Within DFT-r2SCAN, Na2InAlSe4 (I-4) is found to have a volume of 28.2 Å³/atom.
LuGaF6 (R-3) was studied in DFT-r2SCAN, where its volume equals 14.5 Å³/atom.
Within DFT-PBEsol, TiVAl6 (P4/mmm) is found to have a volume of 15.0 Å³/atom.
Within DFT (LDA), α-titanium is found to have a volume of 16.2 Å³/atom. In experiments on it, the volume is 17.64 Å³/atom (diffraction).
Within HSE06+D3, Sc2SeSCl2 (Pmm2) is found to have a volume of 24.5 Å³/atom.
TaMoB2 (Amm2) was studied in DFT (LDA), where its volume equals 10.4 Å³/atom.
YLu2TaO7 (Cmcm) was studied in DFT-r2SCAN, where its volume equals 12.8 Å³/atom.
Within DFT-PBEsol, SrMg2Y (P4/mmm) is found to have a volume of 30.5 Å³/atom.
Rb2SeBr4 (I4/mmm) was studied in DFT (LDA), where its volume equals 34.5 Å³/atom.
Rb2Li2TeSe (Imma) was studied in DFT (LDA), where its volume equals 27.2 Å³/atom.
Within PET-OMat-S+D3(BJ) (machine-learned potential), stannane (SnH4) (C2/c) is found to have a volume of 14.3 Å³/atom.
La2Sc2Si2N (I4/mmm) was studied in DFT-HSE06, where its volume equals 21.8 Å³/atom.
Within HSE06+D3(BJ), ordered AlSe0.25S0.75 (Cm) is found to have a volume of 21.7 Å³/atom.
VCu5 (Cmmm) was studied in MACE-MPA-0 (machine-learned potential) (remark: not the ground state), where its volume equals 12.5 Å³/atom.
IrRh (P-6m2) was studied in r2SCAN+rVV10, where its volume equals 14.0 Å³/atom.
Within MACE-MPA-0 (machine-learned potential), ordered Si0.5Ge0.5 (P3m1) is found to have a volume of 21.9 Å³/atom.
Within DFT (LDA), WRuSi2 (P-6m2) is found to have a volume of 14.0 Å³/atom.
Within DFT-r2SCAN, Ni5SiAs (P4/mmm) (-0.5% uniaxial strain along [001]) is found to have a volume of 11.6 Å³/atom.
CaTiPt2Ga (I-4m2) was studied in DFT-r2SCAN, where its volume equals 19.1 Å³/atom.
lithium hexafluoroplumbate (Li2PbF6) (P-31m) was studied in DFT-r2SCAN, where its volume equals 11.2 Å³/atom.
BaSrAg2S2Se (Cm) (at 3 GPa) was studied in DFT-PBEsol, where its volume equals 24.4 Å³/atom.
LiVOsGe (F-43m) was studied in DFT-PBEsol, where its volume equals 12.9 Å³/atom.
Ga2NP (Pmc2_1) was studied in DFT-r2SCAN, where its volume equals 15.4 Å³/atom.
Within DFT-r2SCAN, HgBe3S3Se (R3m) is found to have a volume of 17.6 Å³/atom.